CaCu2S2 (P-3m1): theory against experiment

Lattice constant c: calculated: DFT-HSE06 6.52 Å; DFT-r2SCAN 6.507 Å | expt.: 6.523 Å (single crystal, single-crystal X-ray diffraction)
Lattice constant a: calculated: DFT-r2SCAN 3.894 Å; DFT-HSE06 3.933 Å | expt.: 3.94 Å (single crystal, single-crystal X-ray diffraction)